Experimentally, unstrained BaTi2O5 (C2) has a volume of 12.70 Å³/atom (293 K, diffraction). At the MACE-MPA-0 (machine-learned potential) level, barium dititanate (BaTi2O5) (Pnma, No. 62) ((100) plane strained biaxially by +0.75%) shows a volume per atom of 14.3 A^3/atom.
As measured, NbO2 (I41/a) has a volume of 11.71 Å³/atom (diffraction). According to LDA, niobium dioxide (NbO2) (I41/amd, No. 141) has a volume per atom of 11.7 A^3/atom.
According to r²SCAN, ordered In0.125Al0.875As0.875P0.125 (Cm, No. 8) ((100) plane strained biaxially by +1.5%) has a volume per atom of 23.7 A^3/atom.
According to MACE-MPA-0 (machine-learned potential), InAlBi2 (Cm) has a volume per atom of 36.2 A^3/atom.
At the PET-OMat-S (machine-learned potential) level, CuBeSe2 (I-42d, No. 122) (uniaxial [110] strain of -1%) shows a volume per atom of 18.9 A^3/atom.
At the r2SCAN-L level, Ta2WMoN4 (P3m1) (at 8 GPa) shows a volume per atom of 10.3 A^3/atom.
As measured, unstrained TaS2 (Fmm2) has a volume of 35.06 Å³/atom (diffraction). At the rev-vdW-DF2 level, 1T-TaS2 (P-3m1) (-1.5% uniaxial strain along [11-20]) shows a volume per atom of 18.9 A^3/atom.
According to PBEsol, Cr5Mo4Fe (P4/mmm, No. 123) has a volume per atom of 12.9 A^3/atom.
At the PET-OMat-S (machine-learned potential) level, Ni5PtAl2 (I4/mmm, No. 139) shows a volume per atom of 12.0 A^3/atom.
According to AM05, CaAgBi (P63/mmc, No. 194) has a volume per atom of 26.4 A^3/atom.
At the PBEsol level, Ti4RuPt (P4/mmm) shows a volume per atom of 15.1 A^3/atom.
In experiments on unstrained V3B2 (P4/mbm), the volume is 10.02 Å³/atom (diffraction). According to SevenNet-l3i5 (machine-learned potential), V3B2 (P4/mbm, No. 127) ((001) plane strained biaxially by +1.6%) has a volume per atom of 10.1 A^3/atom.
According to PET-OMAD-S+D3(BJ) (machine-learned potential), n-butane (C4H10) (1 GPa) has a volume per atom of 6.6 A^3/atom.
According to HSE06, Sc6Ru3Pd2 (Immm, No. 71) has a volume per atom of 18.0 A^3/atom.
At the PET-OMat-S (machine-learned potential) level, Au2HgSiS3Se (Cm, No. 8) (remark: doubtful: it relaxed to a cell whose proportions differ from the given one's by over 8%) shows a volume per atom of 25.9 A^3/atom.
In experiments on Ni3Se4 (C2/m), the volume is 16.79 Å³/atom (diffraction). According to SevenNet-0 (machine-learned potential), trüstedtite (trinickel tetraselenide) has a volume per atom of 17.6 A^3/atom.
According to rev-vdW-DF2, AsNO2F6 (C2/m, No. 12) (1 GPa) has a volume per atom of 12.0 A^3/atom.
At the r²SCAN level, Ba3Ni2O6 (I4/mmm) (-1.6% biaxial strain in the (100) plane) shows a volume per atom of 14.7 A^3/atom.
According to PBEsol, Cs2Rb2NiPdSe4 (Pmm2, No. 25) has a volume per atom of 29.2 A^3/atom.
At the HSE06 level, chalcopyrite zinc silicon arsenide shows a volume per atom of 21.6 A^3/atom.
At the PBEsol level, HfW2N (P4/nmm, No. 129) shows a volume per atom of 13.7 A^3/atom.
In the lab, MgS (Fm-3m) shows a volume of 17.61 Å³/atom (diffraction). At the MACE-MPA-0 (machine-learned potential) level, magnesium sulphide (MgS) (P63mc, No. 186) shows a volume per atom of 23.2 A^3/atom.
At the PBEsol level, CuAg5As2S8 (C2, No. 5) (1 GPa) shows a volume per atom of 20.8 A^3/atom.
When SO2 (Aea2) at ambient pressure is measured, the volume is 18.45 Å³/atom (143 K, diffraction). According to rev-vdW-DF2, SO2 (Aea2) (at 1.5 GPa) has a volume per atom of 15.6 A^3/atom.
According to HSE06, FePt2Pd (Pmmm, No. 47) has a volume per atom of 14.6 A^3/atom.
According to PBEsol, Hf6NiGa2 (P-62m, No. 189) has a volume per atom of 18.6 A^3/atom.
At the r²SCAN level, Li2AgF3 (P-3m1, No. 164) shows a volume per atom of 9.9 A^3/atom.
At the PBEsol level, NbIrCoCu (F-43m, No. 216) shows a volume per atom of 13.4 A^3/atom.
According to r2SCAN+D3(BJ), CaCuAsF (P4/nmm, No. 129) (uniaxial [100] strain of -1%) has a volume per atom of 16.0 A^3/atom.
According to EAM (force field), TaNiAgAl (F-43m, No. 216) has a volume per atom of 15.7 A^3/atom.
At the PET-MAD-S 1.6 (machine-learned potential) level, RbAgBr3 (I4/m, No. 87) (uniaxial [100] strain of +2%) shows a volume per atom of 31.4 A^3/atom.
According to r²SCAN, WRuIr2O8 (Cmm2, No. 35) (uniaxial [100] strain of +1%) has a volume per atom of 11.0 A^3/atom.